First-principles data

| compound | symmetry | method | result | experiment |
|---|---|---|---|---|
| LiBO2 | P21/c | RPBE | cell length a 5.713 Å; lattice parameter b 4.429 Å; c 6.972 Å; lattice angle β 108.60 degrees | a = 5.853, b = 4.346 Å (monoclinic, infinite BO2 chains, single crystal, P2_1/c setting, single-crystal XRD, on the paper's own axes) |
| Li2B4O7 (lithium tetraborate) | I41cd | DFT (PBE) | cell length a 9.561 Å; c 10.897 Å | a = 9.47, c = 10.26 Å (tetragonal) |
| Nd2Te3 (neodymium(III) telluride) | Pnma | revPBE+D3 | cell length a 12.194 Å; lattice parameter b 4.347 Å; c 11.756 Å | a = 12.186, b = 4.387, c = 11.869 Å (153 K, diffraction, on the paper's own axes) |
| Tl2O3 | Ia-3 | DFT (PBEsol) | cell length a 10.607 Å | a = 10.59 Å (D5_3 (bixbyite type), diffraction) |